Simulation summary

| Formula | Space group | System | measured | Theory | Remark | Result |
|---|---|---|---|---|---|---|
| germanium monosulfide | P3m1 | - | - | rVV10 | without LO-TO splitting | top optical phonon 325 cm⁻¹ |
| chalcopyrite magnesium silicon arsenide | - | - | a = 5.908, c = 10.6 Å | DFT (PBEsol) | - | lattice constant a 5.937 Å; lattice constant c 10.62 Å; density 3.590 g/cm³; mean distance to the nearest neighbour 2.425 Å |
| ZrNi₂Cu | I4/mmm | - | - | HSE06 hybrid DFT | - | energy of formation -0.31 eV per atom |
| HfPt₃S₈ | P-3m1 | - | - | rVV10 | - | volume 20.1 Å³ per atom |
| SrOs₂O₆ | P-31m | +1.5% biaxial strain in the (0001) plane | - | r2SCAN meta-GGA | - | lowest optical phonon at the zone centre (negative if imaginary) 101.8 cm⁻¹ |
| vanadium(III) fluoride | Pm-3m | - | - | HSE06 hybrid DFT | - | net moment 0.50 μB per atom |
| AgCuSb | F-43m | - | - | r2SCAN meta-GGA | - | density of states within about 0.2 eV of the Fermi level 0.350 states/eV per atom; mean Fermi velocity 9.581 10⁵ m/s |
| Ti₂Ru₂C₃N | Cmmm | on the lattice of Ti2Nb2C3N | - | HSE06 hybrid DFT | - | calculated band gap 0.00 eV |
| TiRuNiAl | F-43m | on the lattice of TiFeNiAl | - | r2SCAN meta-GGA | without LO-TO splitting | top optical phonon 364 cm⁻¹ |
| Ba4Hf3O10 | I4/mmm | +0.75% shear strain between [100] and [001] | - | vdW-DF2 | - | calculated band gap 3.65 eV |
| Ag₄Ge₂S₂Te₃Se | P1 | - | - | r2SCAN meta-GGA | without LO-TO splitting | top optical phonon 318 cm⁻¹ |
| ordered InP₀.₇₅As₀.₂₅ | P3m1 | +2.4% uniaxial strain along [0001] | - | GFN1-xTB (tight binding) | - | volume 27.2 Å³ per atom |
| ZnGePAs | R3m | at 4 GPa | - | OFR2 | - | volume 20.1 Å³ per atom |
| TiZrIn | I4mm | - | - | r²SCAN+SOC | - | energy of formation -0.25 eV per atom |
| Pd₂Cu₂Sn | I4mm | - | - | MACE-MPA-0 (machine-learned potential) | - | volume 15.4 Å³ per atom |
| MgAg₂SiSe₄ | Pmn2₁ | - | - | PET-MAD-S 1.6 (machine-learned potential) | without LO-TO splitting | top optical phonon 421 cm⁻¹ |
| HfRu₂As₂ | I4/mmm | - | - | HSE06 hybrid DFT | - | energy of formation -0.54 eV per atom |
| CsScS₂ | R-3m | - | - | r2SCAN meta-GGA | without LO-TO splitting | top optical phonon 322 cm⁻¹ |
| TaMoRuPt | Pmmm | - | - | HSE06 hybrid DFT | doubtful: it includes the strain energy of another functional's geometry | energy of formation -0.43 eV per atom |
| Cd₂Sn₂P₃Sb | C2 | - | - | r2SCAN meta-GGA | - | lowest optical phonon at the zone centre (negative if imaginary) 50.76 cm⁻¹ |
| TaTi₅C₃N₃ | P4mm | - | - | r²SCAN+SOC | - | energy of formation -1.44 eV per atom |
| Li2S | Pnma | -1.5% biaxial strain in the (100) plane | - | DFT (PBEsol) | - | lowest optical phonon at the zone centre (negative if imaginary) 101.0 cm⁻¹; mean electronic relative permittivity 4.596; long-wavelength refractive index (mean over directions) 2.144 |
| RuNiGaMg | Pmmm | - | - | DFT (PBEsol) | - | resistivity at 300 K 9.5 μΩ cm |
| ZrSi₂Ge | I4/mmm | - | - | r2SCAN meta-GGA | - | density 5.480 g/cm³; mean distance to the nearest neighbour 2.703 Å; lattice constant a 3.822 Å; lattice constant c 9.127 Å; mean distance from the Si site to its 12 nearest neighbours 2.885 Å |
| BeZnTe₂ | I-42d | - | - | DFT (PBEsol) | - | volume 24.8 Å³ per atom |
| NaO3 | P21 | - | - | DFT (PBEsol) | without LO-TO splitting | top optical phonon 1066 cm⁻¹ |
| MgZrPbO5 | P-1 | - | - | r2SCAN meta-GGA | doubtful | hole mass (harmonic mean over directions) 2.332 m_e |
| ε-tetramanganese nitride | - | at 3 GPa | Mn4N (Pm-3m) at ambient pressure: saturation moment per atom 0.194 μB | AM05 | doubtful | net moment 0.31 μB per atom |
| Cu₂NiSiO₄ | P2/m | -1.6% uniaxial strain along [001] | - | HLE17 | - | largest spin moment on one atom 1.548 μB |
| HfZrCSe | P-6m2 | - | - | DFT-LDA | - | volume 15.4 Å³ per atom |
| LaCo₂GeP | I4mm | - | - | r2SCAN meta-GGA | - | resistivity times mean free path, ρλ (mean over directions) 14.73 10⁻¹⁶ Ω m²; resistivity times mean free path, ρλ (in the basal plane) 17.91 10⁻¹⁶ Ω m²; resistivity times mean free path, ρλ (along c) 10.87 10⁻¹⁶ Ω m² |
| RbSr₂TaO₅ | Immm | - | - | DFT (PBEsol) | without LO-TO splitting | top optical phonon 696 cm⁻¹ |